Simulation summary

Crystal & Symmetry & System & Theory & Remark & Computed band-gap energy [eV] & lab value \\
\hline
tetragonal MoGeSi & No. 107 & - & rev-vdW-DF2 & - & 0.00 & - \\
cubic Sr$_{2}$RuFeO$_{6}$ & No. 225 & - & GGA-PBE & not the ground state & 0.00 & - \\
HfGeO4 & I41/a & (001) surface, 10.6 Å film & HSE06@PBE & - & 5.35 & - \\
ScAlBr6 & R-3 & - & HSE & - & 3.15 & - \\
hexagonal Cr$_{2}$SbTe (11-20) & No. 187 & 8.0 Å thick film & HSE & - & 0.00 & - \\
tetragonal Na$_{4}$H$_{3}$F (1 1 0) & No. 123 & 9.5 Å thick film & HSE06@PBE & - & 4.26 & - \\
InTe & R3m & sheet, 3 layers & PBE0@PBE & - & 1.69 & InTe (P63/mmc): band gap 1.8 eV (film, 2 layers, scanning tunnelling spectroscopy) \\
rhombohedral ordered In$_{0.5}$Al$_{0.5}$GaO$_3$ & #146 & - & PBE0@PBE & - & 4.70 & - \\
orthorhombic InBr & No. 63 & isolated sheet, layer count 1 & PBE0@PBE & - & 3.93 & bulk InBr (Cmcm): band gap 2.13 eV (single crystal, 2 K, wavelength-modulated absorption) \\
orthorhombic Ge$_{5}$Si & No. 44 & - & HSE06@PBE & - & 0.74 & - \\
orthorhombic Na$_{2}$MgSeS & No. 24 & - & PBE0 & - & 4.20 & - \\
rhombohedral Cs$_{2}$O & No. 166 & - & r²SCAN & - & 0.75 & band gap 2.0 eV \\
rock-salt YN (0 0 1) & No. 225 & 17.2 Å thick film & HSE06@PBE & - & 1.32 & bulk YN (Fm-3m): band gap 1.5 eV \\
ZnF2 & - & (001) film, about 8 Å thick, with Mg for the outermost Zn & HSE06@PBE & - & 6.63 & - \\
P-Cu$_{2}$WS$_{4}$ & - & isolated sheet, layer count 1 & HSE & - & 2.52 & bulk Cu2WS4 (I-42m): band gap 2.1 eV (powder, diffuse reflectance) \\
triclinic Si$_{5}$CSn$_{4}$ & No. 1 & - & HSE & doubtful: the step to a band edge, which was taken from another method's bands, may not hold here & 0.00 & - \\